| Crystal | Symmetry | Case | Method | Remark | Result | experiment |
|---|---|---|---|---|---|---|
| Cs2RbMg3H9 | R-3m | -2% uniaxial strain along [11-20] | r²SCAN | - | volume 16 Å³ per atom | - |
| SiP (silicon phosphide) | R3m, no. 160 | - | vdW-DF3-opt2 | - | volume 20 Å³ per atom | SiP (Cmc21): volume 20.64 Å³/atom (293 K, diffraction) |
| ordered In2Si0.5Ge1.5O7 | R-3m, no. 166 | - | PBEsol | doubtful: the cell and its end members may not have kept one structure | energy of mixing from In2Si2O7 and In2Ge2O7 in the Fd-3m structure -0.650 meV/atom | - |
| MnPb | P2_13, no. 198 | - | HSE06 | - | theoretical band gap 0.0 eV | - |
| Sr2Zn2BiSbF2 | P4mm, no. 99 | on the lattice of Ba2Zn2BiSbF2 | r²SCAN | without LO-TO splitting | top optical phonon 221 cm⁻¹ | - |
| W2Ag | Fmmm, no. 69 | - | PBEsol | - | energy of formation 0.4 eV per atom | - |
| Nb2Co | I4/mcm, no. 140 | - | PBEsol | - | density of states within about 0.2 eV of the Fermi level 0.893 states/eV per atom | - |
| Ga2Se2Te | I4_1md, no. 109 | +3% biaxial strain in the (100) plane | r²SCAN | - | static permittivity 9 | - |
| LiScSn2O6 | R3 | - | LDA | - | lowest optical phonon at the zone centre (negative if imaginary) 173.2 cm⁻¹ | - |
| Ag3Si | Cmmm, no. 65 | - | BEEF-vdW | without LO-TO splitting | top optical phonon 178 cm⁻¹ | - |
| KIn3Br4 | Cmmm, no. 65 | - | DD-RSH-CAM | - | theoretical band gap 2.4 eV | - |
| CuGePTe | R3m, no. 160 | - | WC | - | density of states within about 0.2 eV of the Fermi level 0.328 states/eV per atom; mean Fermi velocity 4.395 10⁵ m/s | - |
| K4Ca2Cd2Bi3Sb | Fmm2, no. 42 | - | PBEsol | - | volume 35 Å³ per atom | - |
| ordered Ba0.5Sr0.5TeO3 | R-3, no. 148 | - | r²SCAN | - | hole mass (harmonic mean over directions) 2.247 m_e | - |
| BaScAgS2Se | Cmcm | at 1 GPa | PBEsol | - | volume 23 Å³ per atom | - |
| Nb2Si | I4/mcm, no. 140 | - | SevenNet-l3i5 (machine-learned potential) | without LO-TO splitting | top optical phonon 349 cm⁻¹ | - |